When Pd5Ge2Si3 (space group P4/mmm, tetragonal) is calculated with PBEsol, the ΔHf is -0.37 eV per atom.
When SnAu2GeAs2 (space group P1, triclinic) is calculated with AM05 (remark: doubtful: it includes the strain energy of another functional's geometry), the ΔHf is -0.07 eV per atom.
We ran r²SCAN on ZnInTlSiTe4 (space group I222, orthorhombic) and found that its CBM effective mass is 0.46 m_0.
When aluminum tetraoxycarbide (space group I-4, tetragonal) is calculated with PBEsol, the ε(0) is 6.7.
When GaSiP (space group R3m, rhombohedral) is calculated with HSE06, the calculated energy band gap is 1.67 eV.
When intermetallic Y3Ru2Ni (space group P4/mmm, tetragonal) ((110) plane strained biaxially by +1%) is calculated with LDA, the average volume per atom is 18.4 Å³ per atom.
We ran r2SCAN-L on calcium hafnium fluoride (CaHfF6) (space group Fm-3m, cubic) and found that its average volume per atom is 19.0 Å³ per atom.
When magnesium cadmium zinc oxide (Mg2CdZnO4) (space group Cm, monoclinic) (+1% biaxial (001) strain at constant perpendicular cell length) is calculated with r²SCAN, the mean nearest-neighbor separation is 2.005 angstrom, the min. Cd–1NN distance is 2.153 angstrom and the maximum first-shell Cd–neighbour separation r_max is 2.192 angstrom.
When Ga5PAsSb3 (space group R3m, rhombohedral) (+0.5% uniaxial strain parallel to [11-20]) is calculated with PBEsol, the lowest ω_opt(Γ) (< 0 if imaginary) is 34.58 cm-1.
When intermetallic Mg2Pd3Sn (space group P-3m1, trigonal) is calculated with r²SCAN, the average volume per atom is 16.4 Å³ per atom.
When intermetallic ZrTiAg2In2 (space group P-4m2, tetragonal) is calculated with PET-MAD-S 1.6 (machine-learned potential), the highest zone-center phonon frequency of the computed cell is 212.1 cm-1 and the enthalpy of mixing ΔH_mix from the F-43m end members ZrAgIn and TiAgIn is 10.02 meV atom⁻¹.
We ran HSE06 on intermetallic Mg2Cu2Al (space group Immm, orthorhombic) (same cell size and shape as Mg2Pd2Al) and found that its D(E) averaged from about 0.2 eV below to about 0.2 eV above EF is 0.288 states/eV per atom.
When Ba4SeSH4 (space group Cmmm, orthorhombic) is calculated with MS2 (remark: doubtful: it includes the strain energy of another functional's geometry), the enthalpy of mixing ΔH_mix from the I4/mmm end members Ba2SeH2 and Ba2SH2 is 3.544 meV atom⁻¹.
When Zn2Cd2SeTe3 (space group R3m, rhombohedral) is calculated with Stillinger-Weber (force field), the average volume per atom is 29.4 Å³ per atom.
We ran SevenNet-l3i5 (machine-learned potential) on titanium hafnium boride (TiHfB2) (space group Amm2, orthorhombic) and found that its VRH shear modulus G is 114.7 GPa, its Hill Young's modulus EH is 288.1 GPa, its Poisson's ratio from the Hill-averaged bulk and shear moduli is 0.257, its longitudinal sound velocity vl (polycrystalline) is 6.348 km/s, its S-wave velocity of the polycrystalline material is 3.633 km/s and its ΘD (elastic) is 527.1 K.
When YAg2Si2 (space group I4/mmm) is calculated with r²SCAN, the ΔHf is -0.43 eV per atom.
We ran PET-MAD-S 1.6 (machine-learned potential) on scheelite-type calcium molybdate and found that its average volume per atom is 13.0 Å³ per atom. Experiment gives it a volume of 12.99 Å³/atom (298 K, diffraction).
We ran r²SCAN on trigonal BaSi2 (space group P-3m1) (-1.2% uniaxial strain along [0001]) (remark: without LO-TO splitting) and found that its highest Γ-point phonon frequency is 402 cm-1. Experiment gives BaSi2 (orthorhombic, Pnma) a highest zone-centre phonon of 486 cm⁻¹ (film, Raman microscopy).
We ran PBEsol on intermetallic ZrIrAuAl (space group F-43m, cubic) and found that its ΔHf is -0.62 eV per atom.
We ran HSE06 on intermetallic SrHg3Ga (space group I4mm, tetragonal) (+0.75% uniaxial strain parallel to [100]) and found that its average volume per atom is 25.8 Å³ per atom.
When BeCd3S2Te2 (space group Fmm2) is calculated with PBEsol (remark: doubtful), the ε(0) is 11.3.
When Mg4S2SeTe (space group Pm, monoclinic) is calculated with PBEsol, the S-wave velocity of the polycrystalline material is 2.220 km/s and the ΘD (elastic) is 251.8 K.
When Mn2BaSb2O (space group P4/mmm, tetragonal) (same cell size and shape as BaMn2As2O) is calculated with SevenNet-l3i5 (machine-learned potential), the highest zone-center phonon frequency of the computed cell is 283.9 cm-1.
When SrAsH (space group P21/m) (+0.8% biaxial strain in the (010) plane) is calculated with rVV10+SOC, the average volume per atom is 22.8 Å³ per atom.
We ran LDA on cadmoselite (cadmium selenide) (+0.75% uniaxial strain parallel to [11-20]) and found that its average volume per atom is 27.6 Å³ per atom. In the lab, unstrained CdSe (P63mc) shows a volume of 28.05 Å³/atom (diffraction).
When LaInOSe2 (space group P4/nmm) is calculated with PBEsol+SOC, the calculated Eg^dir is 0.646 eV.
We ran PBEsol on magnesium hexafluorostannate (space group Fm-3m, cubic) and found that its VRH shear modulus G is 38.32 GPa, its Hill Young's modulus EH is 98.93 GPa, its stiffness matrix element C11 is 193.4 GPa, its stiffness matrix element C12 is 21.48 GPa and its stiffness matrix element C44 is 20.76 GPa.
When AgBSe2 (space group I-42d, tetragonal) is calculated with r2SCAN+SOC, the average volume per atom is 19.1 Å³ per atom.
When barium copper gallium sulfide (BaCu2GaS4) (space group I-42m, tetragonal) is calculated with r²SCAN (remark: doubtful), the ab-plane electron-phonon resistivity at room temperature is 115.8 μΩ·cm, the c-axis resistivity due to electron-phonon scattering at room temperature is 289.0 μΩ·cm, the electron-phonon coupling strength λ is 0.611 and the electronic mean free path ℓ at room temperature is 2.664 nm.
When orthorhombic iron ditelluride is calculated with r²SCAN, the bulk modulus K is 98 GPa.
We ran PET-OMAD-S+D3(BJ) (machine-learned potential) on Sr3Ba3SSe3Te2 (space group Cm, monoclinic) and found that its VRH shear modulus G is 24.29 GPa, its Hill Young's modulus EH is 61.16 GPa, its highest zone-center phonon frequency of the computed cell is 193.4 cm-1, its enthalpy of mixing ΔH_mix from the C2/m end members Ba6SSe3Te2 and Sr6SSe3Te2 is 4.264 meV atom⁻¹, its Poisson's ratio from the Hill-averaged bulk and shear moduli is 0.259 and its longitudinal sound velocity vl (polycrystalline) is 3.827 km/s.
When Hg2Mg2SSeTe2 (space group Cmm2, orthorhombic) is calculated with r²SCAN, the CBM effective mass is 0.11 m_0.